alpha-lithium iridate was studied in vdW-DF2 (remark: without LO-TO splitting), where its top zone-centre optical mode equals 613 cm-1. As measured, it has a highest zone-centre phonon of 640 cm⁻¹ (powder, micro-Raman).
rock-salt rubidium bromide (Fm-3m) was studied in LAK (remark: without LO-TO splitting), where its top zone-centre optical mode equals 98 cm-1. In the lab, RbBr (Fm-3m) shows a highest zone-centre phonon of 88 cm⁻¹ (film, far-infrared transmission).